First-principles data

compound; space group; system; functional; remark; magnetic moment [μB/atom]; measured
Ir3Co7; P3m1; -; DFT (LDA); -; 1.11; -
K3MgMn2F9; P4/mmm; -; DFT (r2SCAN); -; 0.00; -
VOCl; -; two-dimensional (2D) nanosheet; hybrid DFT (HSE06); -; 0.67; -
Ta7Fe6; R-3m; spins ferromagnetic; DFT (PBEsol); -; 0.56; -
InFe3O6; R3; -; PBEsol+U; -; 0.50; -
FeNi; P3m1; -; DFT (PBE); -; 1.60; Fe0.5Ni0.5 (alloy, Fm-3m): saturation moment per atom = 1.69 μB (experimental value quoted from Swartzendruber et al.)
CoCu; Cmmm; -; DFT (LDA); -; 0.69; -
Cs3FeO3; P21/c; -; PBE+U; -; 0.00; -
Na2CoGeO4; Pmn21; -; DFT (PBEsol); -; 0.38; -
CdCl2-type NiCl2; R-3m; -; rVV10; -; 0.67; -
NiCoPd; P3m1; -; DFT (PBE); -; 0.92; -
Mn3Co2NiGe6; Cmmm; -; DFT (LDA); -; 0.33; -
Fe2Co3Pt3; P-4m2; -; DFT (PBEsol); -; 1.51; -
CaMnC2O6; R-3; on the lattice of CaMgC2O6; DFT (r2SCAN); -; 0.50; -
Pb2CoZnO4; P4/mmm; -; DFT (PBEsol); -; 0.25; -
VI3O9; P63; -; PBE+U; -; 0.15; -
Ag4Cr3AlO8; C2/m; -; PBE+U; -; 0.19; -
SrPbRu2O6; I-42m; +2% (110) biaxial strain; RPBE; -; 0.34; -
VNCl; Cmmm; at 6 GPa; DFT (PBE); -; 0.17; -
FeSb; Cmcm; -1.6% (001) biaxial strain; DFT (PBEsol); -; 0.00; -
perovskite SrVO3; -; -1% (110) biaxial strain; DFT (PBE); doubtful; 0.07; -
WMoCo6; P-6m2; -; DFT (LDA); -; 0.15; -
CoRhAl2; P4/mmm; -; DFT (PBE); -; 0.06; -
GdCuSb2; P4/nmm; -1.5% (100) biaxial strain; DFT (PBE); -; 1.72; -